The (100) surface of HfVO4 (Pmmm) (7.7 Å film) was studied in DFT-LDA, where its calculated energy band gap equals 0.00 eV.
Within HSE06 hybrid DFT, the (010) facet of Mg2CdSe3 (magnesium cadmium selenide) (Cc) (12.7 Å slab) is found to have a calculated energy band gap of 3.08 eV.
A sheet of MgSn2O3 (Pmm2) (1 layer) was studied in rVV10, where its calculated energy band gap equals 2.52 eV.
Within HSE06 hybrid DFT, the (010) surface of MgCdSSe (Pmc21) (7.2 Å film) is found to have a calculated energy band gap of 2.94 eV.
Within HSE06 hybrid DFT, the (100) surface of Cs2AuBr7 (I4/mmm) (4.0 Å film) is found to have a calculated energy band gap of 1.71 eV.
Within DFT (PBEsol), Ca4Po3Te (Pm-3m) is found to have a calculated energy band gap of 1.25 eV.
Within HSE06 hybrid DFT, the (110) facet of K2NaCrF6 (potassium sodium chromium fluoride) (Fm-3m) (11.7 Å slab) is found to have a calculated energy band gap of 5.18 eV.
The (101) facet of Hf3Ge2 (hafnium germanide) (P4/mbm) (4.9 Å slab) was studied in optB88-vdW, where its calculated energy band gap equals 0.00 eV. In experiments on bulk Hf3Ge2 (P4/mbm), the band gap is 0 eV (metallic, no gap).
Within HSE06 hybrid DFT, the (001) facet of Y6CoBr10 (yttrium cobalt bromide) (P-1) (8.4 Å slab) is found to have a calculated energy band gap of 0.92 eV.
Within HSE06 hybrid DFT, intermetallic TiCoNi6 (P4/mmm) is found to have a calculated energy band gap of 0.00 eV.
the intermetallic AgCu6 (110) surface (Immm) (8.4 Å slab) was studied in DFT-LDA, where its calculated energy band gap equals 0.00 eV.
Within HSE06 hybrid DFT, In6Ga4AsP5Sb4 (C2) is found to have a calculated energy band gap of 0.55 eV.